SrRh2Ge2 [I4/mmm, No. 139] by LAK → density of states within about 0.2 eV of the Fermi level 0.293 states/eV per atom
TiAg3 [P6_3/mmc, No. 194], +1% biaxial strain in the (0001) plane by DFT (PBEsol) → volume 17 Å³ per atom
CuIn2AsSe2 [I-4m2, No. 119], +1.5% biaxial strain in the (001) plane by DFT (PBEsol) → lowest optical phonon at the zone centre (negative if imaginary) 40.88 cm⁻¹
TaPt2S3Se3 [Cm, No. 8] by r2SCAN+D3(BJ)+SOC → density of states within about 0.4 eV of the Fermi level 0.416 states/eV per atom
Fe7Ga [I4/mmm, No. 139], +1.5% biaxial strain in the (110) plane by MACE-MPA-0 (machine-learned potential) → energy relative to the unstrained cell 3.630 meV/atom, mean in-plane stress, positive in tension 3.225 GPa
Bi3S3O2 [I4/mmm, No. 139], -1.5% uniaxial strain along [100] by r2SCAN+D3(BJ)-ATM → volume 20 Å³ per atom [measured: unstrained Bi3S3O2 (I4/mmm): volume 20.31 Å³/atom (diffraction)]
BeZnSeTe [P3m1, No. 156], at 0.5 GPa by hybrid DFT (HSE06) → calculated smallest direct gap 2.328 eV
RuAg3 [P-6m2, No. 187] by SevenNet-0 (machine-learned potential) (remark: without LO-TO splitting) → highest zone-center phonon frequency 206 cm⁻¹